DFT results

| Crystal | Space group | Case | Functional | Remark | E_f [eV atom⁻¹] | measured |
|---|---|---|---|---|---|---|
| tetragonal SnGe2SiTe8 | P-4 | - | MACE-MPA-0+D3(BJ) (machine-learned potential) | - | 0.01 | - |
| orthorhombic Sn2Si3C4Ge | Imm2 | - | r2SCAN meta-GGA | - | 0.34 | - |
| beta-TiCu4 | - | - | r2SCAN+rVV10 | - | -0.10 | formation enthalpy -27.65 kJ/mol (calorimetry) |
| tetragonal ScZrRuIn | P4mm | - | DFT (PBEsol) | - | -0.54 | - |
| monoclinic Cs4Co2Se3SF2 | Cm | - | HSE06 hybrid DFT | - | -1.27 | - |
| orthorhombic PtOF2 | Pca21 | two-dimensional structure, 1L | rVV10 | - | -1.03 | - |
| orthorhombic LaCo2Ga5 | Immm | - | r2SCAN+rVV10 | - | -0.43 | - |
| tetragonal KCuH2 | I-42d | - | HSE06 hybrid DFT | - | -0.14 | - |
| orthorhombic CdHgTe2 | Pmn21 | - | r2SCAN meta-GGA | - | -0.35 | - |
| VFe2Pd4Pt2 | C2/m | - | r2SCAN meta-GGA | doubtful | -0.31 | - |
| SrLaCuTe3 | P21/m | - | r2SCAN meta-GGA | - | -1.46 | - |
| tetragonal BaSrMgS2I2 | I4mm | - | MACE-MPA-0 (machine-learned potential) | - | -1.80 | - |
| BaAgCrTe3 | P21/m | - | vdW-DF2 | doubtful: it includes the strain energy of another functional's geometry | -0.55 | - |
| Hf3TaSe8 | P2/m | - | HSE06+D3(BJ) | doubtful: it includes the strain energy of another functional's geometry | -1.33 | - |
| Cd3HgS2Te2 | P3m1 | - | AM05 | doubtful: it includes the strain energy of another functional's geometry | -0.37 | - |
| rhombohedral LaAg2Zn | R-3m | - | r2SCAN+SOC | doubtful: it includes the strain energy of another functional's geometry | -0.24 | - |
| rhombohedral RbPt2Se3 | R-3m | - | DFT-LDA | doubtful: it includes the strain energy of another functional's geometry | -0.61 | - |
| orthorhombic Ca6AgGa5 | Cmmm | - | MACE-MPA-0 (machine-learned potential) | - | -0.43 | - |
| monoclinic IrRhP4 | Pc | - | DFT-LDA | - | -0.79 | - |
| PtAgCu2 | I4/mmm | - | HSE06 hybrid DFT | doubtful: it includes the strain energy of another functional's geometry | -0.09 | - |
| orthorhombic W5Ag | Cmmm | - | r2SCAN+SOC | - | 0.48 | - |
| tetragonal Au12Cu3Zn | P4/mmm | - | optB86b-vdW | doubtful: it includes the strain energy of another functional's geometry | -0.05 | - |
| Au2CuAgIn4Te8 | Amm2 | - | DFT (PBEsol) | - | -0.19 | - |
| tetragonal HfTiCrIr | I4/mmm | - | r2SCAN meta-GGA | doubtful | -0.49 | - |